Calculated properties

GaAl4P2Sb3 (R3m, no. 160), (10-10) in-plane biaxial strain of -2.25% | DFT (PBEsol) | cell parameter along the c axis: 49.87 Å | density: 4.070 g/cc | average nearest-neighbor distance: 2.470 Å | shortest P–X distance (X in the first shell): 2.344 Å | longest center-to-vertex distance in the P coordination polyhedron: 2.492 Å | ε_zz (z normal to the (10-10) plane): 1.639 %
rutile-type silicon dioxide, uniaxial strain ∥ [100]: -3% | DFT (PBEsol) | cell parameter along the c axis: 2.695 Å | density: 4.287 g/cc | average nearest-neighbor distance: 1.769 Å | shortest O–X distance (X in the first shell): 1.769 Å | longest center-to-vertex distance in the O coordination polyhedron: 1.796 Å | average transverse strain: 0.832 %; vs experiment: unstrained SiO2 (stishovite, P42/mnm): c = 2.666 Å (296 K, X-ray diffraction), density 4.3 g/cm³ (approximate)
In2AuCl3 (P-3m1, no. 164), at 1.5 GPa | DFT (PBEsol) (remark: doubtful) | cell parameter along the c axis: 9.973 Å
tetragonal lead titanium oxide, (100) in-plane biaxial strain of +1.5% | DFT (PBEsol) | cell parameter along the c axis: 4.273 Å | density: 7.814 g/cc | average nearest-neighbor distance: 1.993 Å | shortest Ti–X distance (X in the first shell): 1.763 Å | longest center-to-vertex distance in the Ti coordination polyhedron: 2.000 Å; vs experiment: unstrained PbTiO3 (P4mm): density 7.9 g/cm³ (single crystal); unstrained PbTiO3 (tetragonal perovskite, P4mm): a = 3.9, c = 4.142 Å (298 K, X-ray powder diffraction)
Mo4FeCoB4 (P4/m, no. 83), (110) in-plane biaxial strain of -2% | DFT (PBE) | cell parameter along the c axis: 3.119 Å | density: 8.851 g/cc | average nearest-neighbor distance: 2.102 Å | shortest Co–X distance (X in the first shell): 2.255 Å | longest center-to-vertex distance in the Co coordination polyhedron: 2.314 Å | ε_zz (z normal to the (110) plane): 1.536 %
KLiSe (P4/nmm, no. 129), uniaxial strain ∥ [100]: +0.8% | DFT (PBEsol) | cell parameter along the c axis: 7.162 Å | density: 2.895 g/cc | average nearest-neighbor distance: 2.844 Å | shortest Li–X distance (X in the first shell): 2.620 Å | longest center-to-vertex distance in the Li coordination polyhedron: 2.638 Å | average transverse strain: -0.188 %; vs experiment: unstrained KLiSe (P4/nmm): a = 4.517, c = 7.241 Å (diffraction)
Pt6GeSi2 (P31m) | DFT (PBEsol) (remark: doubtful: the cell's symmetry or starting geometry may have kept it from a lower structure) | cell parameter along the c axis: 3.492 Å | density: 16.37 g/cc | average nearest-neighbor distance: 2.428 Å | shortest Si–X distance (X in the first shell): 2.358 Å | longest center-to-vertex distance in the Si coordination polyhedron: 2.358 Å
NaLiMg2Pd2H6 (P-3m1, no. 164) | DFT (PBE) (remark: doubtful) | cell parameter along the c axis: 6.514 Å